Computed values

At the r2SCAN level, SnGeSeTe (R3m) (remark: doubtful: the gap is so narrow that the bands may be inverted) shows a hole conductivity effective mass (directional harmonic mean) of 0.074 m0.
According to PBEsol, the (110) surface of LuNiP (F-43m) (10.2 Å film) has a calculated E$_{gap}$ of 0.0 eV.
At the PET-OMat-S+D3(BJ) (machine-learned potential) level, Ge3Sn3N8 (P-6) shows a bulk modulus B$_0$ of 82 GPa.
At the r2SCAN+rVV10 level, TaW$_2$ZrSeS$_7$ (Pm, no. 6) shows an average DOS within approximately ±0.4 eV of the Fermi level of 0.408 states/eV per atom.
According to LDA, Hf$_2$ZrTiWN$_5$ (Imm2, no. 44) has a formation energy from the elements of -2.0 eV/atom.
At the HSE06 level, Ge substituting for In in In2S3 (R-3c) (1 in 12) (remark: doubtful) shows a calculated widest DOS gap near the Fermi level E$_F$ of 0.659 eV, a calculated energy separation between the highest filled and lowest empty states of 0.000 eV, a total magnetic moment per cell of 0.500 μ_B and a largest local magnetic moment (spin contribution) of 0.113 μ_B. When undoped In2S3 (I41/amd) is measured, the band gap is 2.12 eV (powder, optical characterisation).
According to PBE, Cd$_2$SSe (R$\bar{3}$m, no. 166) has an average DOS within approximately ±0.4 eV of the Fermi level of 0.119 states/eV per atom.
At the PBEsol level, WMoSi$_4$ (001) (I4$_1$/amd, no. 141) (slab thickness = 15.6 Å) shows a work function of 4.5 eV.
At the PBE level, wolframite-type ScTaO$_4$ (P2/c, no. 13) shows a calculated E$_{gap}$ of 4.1 eV.
According to PBEsol, In$_3$Ga$_2$P$_4$As (010) (Imm2, no. 44) (slab thickness = 6.1 Å) has an ionization potential of 4.9 eV.
At the LDA level, MgP$_2$O$_6$ (C2/m, no. 12) shows an electron effective mass m* of 0.48 m0.
At the PET-OMat-S (machine-learned potential) level, InAl$_4$Sb$_5$ (11$\bar{2}$0) (R3m, no. 160) (slab thickness = 8.9 Å) shows a γ$_{surf}$ of 0.5 J/m2.
According to PBE, YScGaAl3N6 (C2) has an atomic volume of 10 Å³ per atom.
According to rev-vdW-DF2, SnGe$_2$SeTe$_2$ (P3m1, no. 156) has a unit cell dimension a of 4.221 angstrom and a c-axis length of 10.78 angstrom.
According to PET-OMat-S (machine-learned potential), NbTa$_3$Se$_8$ (C2/m, no. 12) has an atomic volume of 23 Å³ per atom.
According to MACE-MPA-0 (machine-learned potential), Al substituting for Sn (site 2 of 2) in Sn2Si3Ge5 (Cm) (1 in 6) has an energy of substitution of -0.2 eV.